| compound | symmetry | system | functional | remark | theoretical energy band gap [eV] | experiment |
|---|---|---|---|---|---|---|
| trigonal PtCs$_{2}$C$_{2}$ | P$\bar{3}$m1, no. 164 | - | HSEsol | - | 1.82 | - |
| monoclinic Ge$_{2}$STe | Cm, no. 8 | biaxial ε$_{∥}$ = -0.75%, (100) plane | PBE | - | 0.42 | - |
| cubic GaAl$_{3}$N$_{4}$ | Pm$\bar{3}$m, no. 221 | at a pressure of 4 GPa | PBEsol | - | 1.88 | Al0.75Ga0.25N (alloy, wurtzite, P63mc): band gap 5.25 eV (film, 300 K, deep-UV photoluminescence) |
| rhombohedral Bi$_{2}$LiKO$_{6}$ | R32, no. 155 | uniaxially strained by -2% along [1$\bar{1}$00] | HSE06@PBE | - | 0.85 | - |
| orthorhombic Si$_{2}$GeO$_{6}$ | C222, no. 21 | biaxial ε$_{∥}$ = -1%, (100) plane | PBE+D3(BJ) | - | 4.70 | - |
| tetragonal Co$_{6}$TaAl | P4/mmm, no. 123 | - | PBE | - | 0.00 | - |
| trigonal MoWN$_{2}$ | P3m1, no. 156 | biaxial ε$_{∥}$ = +1%, (0001) plane | LDA | - | 0.00 | - |
| trigonal Ge$_{2}$Sb$_{2}$S$_{5}$ | P$\bar{3}$m1, no. 164 | at the lattice parameters of Ge$_{2}$Ga$_{2}$S$_{5}$ | r2SCAN+rVV10 | - | 0.00 | - |
| tetragonal AuBr3Cs | I4/mmm | at the lattice parameters of CsAuI3 | PBEsol | - | 1.18 | unstrained AuBr3Cs (distorted perovskite, I4/mmm): optical gap 1.6 eV (optical reflectivity) |
| monoclinic LuLaF$_{6}$ | P2/m, no. 10 | uniaxially strained by +2.4% along [010] | HSE06@PBE | doubtful: the result may have an error that comes from the set-up or the analysis | 11.00 | - |
| trigonal Al$_{2}$Ga | P$\bar{3}$m1, no. 164 | biaxial ε$_{∥}$ = +2.4%, (0001) plane | PBEsol | - | 0.00 | - |
| tetragonal TiZrPb$_{2}$O$_{6}$ | P4mm, no. 99 | - | HSE06 | - | 3.51 | - |
| monoclinic Li$_{3}$As$_{2}$SbO$_{6}$ | C2/m, no. 12 | - | r²SCAN | - | 0.80 | - |
| tetragonal Ni$_{9}$PtFe$_{2}$ | P4/mmm, no. 123 | +2% strain along the [100] axis, no transverse cell relaxation | PBE | - | 0.00 | - |
| trigonal GaIn$_{3}$Se$_{2}$S$_{2}$ | P3m1, no. 156 | (0001) biaxial strain, ε$_{∥}$ = -3%, ε$_{⊥}$ = 0 | PBE+D3(BJ) | - | 1.03 | - |
| hexagonal Hf$_{3}$Si$_{3}$N$_{8}$ | P$\bar{6}$, no. 174 | - | HSE03 | - | 3.28 | - |
| trigonal ZnCd$_{3}$S$_{4}$ | P3m1, no. 156 | at the lattice parameters of Cd$_{3}$ZnSe$_{4}$ | PBE0@PBE | - | 2.62 | - |
| CdZnNI | R3m | - | LDA | - | 0.00 | - |
| WSeTe | - | freestanding sheet, +2.25% uniaxial strain along the shortest lattice vector, other dimensions fixed | HSE06@PBE | - | 1.82 | - |
| normal spinel Al$_{2}$MgO$_{4}$ | - | biaxial ε$_{∥}$ = -0.5%, (001) plane | GLLB-SC | - | 9.00 | - |
| cubic RbH | Fm$\bar{3}$m, no. 225 | at the lattice parameters of KH | HSE06 | - | 3.73 | - |
| ilmenite-type TiZnO$_{3}$ | - | +2.4% strain along the [11$\bar{2}$0] axis, no transverse cell relaxation | PBE | - | 2.98 | unstrained TiZnO3 (R-3): band gap 3.1 eV |
| AlSb | - | - | LDA | - | 1.16 | band gap 1.68 eV (27 K) |
| rhombohedral MgAlInO$_{4}$ | R3m, no. 160 | strained +4.5% in shear between [11$\bar{2}$0] and [0001] | HSE06+D4 | - | 4.00 | - |